DFT results

Q: What does r²SCAN give for the (001) surface of Ti4NiAl7 (Immm) (6.0 Å film)?
A: The computed band gap is 0.00 eV.

Task: estimate the TM result for the (010) surface of SrBiO2Cl (P21/m) (8.4 Å film).
Answer: electron affinity 2.15 eV

Q: What does GGA-PBEsol give for orthorhombic CoRh2W(100) (No. 40) (8.5 Å film)?
A: The computed band gap is 0.00 eV.

Task: estimate the GGA-PBEsol result for a neutral O vacancy (4-fold site) in Cs2U2O7 (C2/m) (33-atom cell) (remark: doubtful: differences from other cells or methods may come from unequal k-meshes, smearings or other settings).
Answer: largest spin moment on one atom 0.752 μB

As measured, Cu3PSe4 (Pmn21) has an optical gap of 1.4 eV (at room temperature, by diffuse reflectance, on a powder).
Task: estimate the HISS result for orthorhombic copper selenophosphate (Cu3PSe4) (No. 31).
Answer: computed widest gap near the Fermi level 1.914 eV and computed gap between filled and empty levels 1.914 eV

Q: What does r²SCAN give for cubic AuRhMg2 (No. 225)?
A: The lattice constant a is 6.324 Å, the density is 9.153 g/cm³, the mean distance to the nearest neighbour is 2.738 Å and the shortest distance between two atoms is 2.738 Å.

Task: estimate the TASK result for tetragonal Pd2La2O5(101) (No. 84) (8.5 Å film).
Answer: computed smallest direct gap 1.157 eV

Experimentally, Fe3S4 (Fd-3m) has a net moment of 0.534 μB/atom (at 5 K, from the saturation magnetisation, on a powder of microcrystals).
Q: What does r²SCAN give for monoclinic triiron tetrasulfide (Fe3S4) (No. 12)?
A: The magnetic moment is 0.60 μB per atom.

Task: estimate the GGA-PBEsol result for Cd substituting for In in U2Ir2In (P4/mbm) (1 in 6).
Answer: substitution energy 0.54 eV

Q: What does PET-OMat-S (machine-learned potential) give for the point defect V_Ti^0 (next to 3 N and 1 O) in tetragonal Ti8N4O (No. 115) (26-atom cell, from the pure elements)?
A: The formation energy is 2.98 eV.

Task: estimate the r2SCAN+D3(BJ) result for a freestanding sheet of hexagonal niobium(IV) sulfide (NbS2) (No. 187) (1 layer).
Answer: mean distance to the nearest neighbour 2.476 Å, height between the outermost atoms 3.104 Å and lattice constant a 3.341 Å

Task: estimate the HSE result for the point defect V_Ru^0 (11-fold site) in hexagonal Ru6YP4 (No. 187) (33-atom cell, from the pure elements) (remark: doubtful: it includes the strain energy of another functional's geometry).
Answer: formation energy 2.31 eV

Measurements on CaF2 (Fm-3m) find an ionisation energy of 11.96 eV (printed as work function, counted from valence band top).
Q: What does HSE give for cubic calcium difluoride(311) (4.9 Å film)?
A: The ionization energy is 8.05 eV.

Task: estimate the DFT-LDA result for tetragonal Ag5Sc4Mg(101) (No. 123) (9.8 Å film).
Answer: density of states within about 0.2 eV of the Fermi level 1.079 states/eV per atom

Task: estimate the r²SCAN result for B substituting for N in Ti2ZnN (P63/mmc) (1 in 8).
Answer: density of states within about 0.4 eV of the Fermi level 0.517 states/eV per atom

Task: estimate the GGA-PBEsol result for cubic HgSr2Ge(110) (No. 225) (5.5 Å film).
Answer: surface energy 0.61 J/m²